1. cubic Ge6 Pd7 Ti4 [#229]: GGA-PBE density of states N(E) averaged over approximately E_F ± 0.4 eV 0.853 states/eV per atom
2. orthorhombic Ga1 Li1 S4 V1 [#74]: GGA-PBEsol density of states N(E) averaged over approximately E_F ± 0.4 eV 0.459 states/eV per atom, spin polarization near the Fermi level 67.57 %, highest spin magnetic moment among all atomic sites 0.946 μB
3. tetragonal N1 Nb1 Ta1 [#129]: GGA-PBEsol formation energy per atom -0.8 eV atom⁻¹
4. hexagonal Mn1 Te1 [#194], -1% uniaxial strain along [11-20]: GGA-PBEsol (remark: not the ground state; doubtful) cell length c 5.690 Å, average nearest-neighbor distance 2.760 Å, shortest Te nearest-neighbour distance 2.760 Å, longest center-to-vertex distance in the Te coordination polyhedron 2.772 Å [experimental value: unstrained Mn1 Te1 (P63/mmc): a = 4.116, c = 6.661 Å (polycrystal, 4 K, neutron powder diffraction)]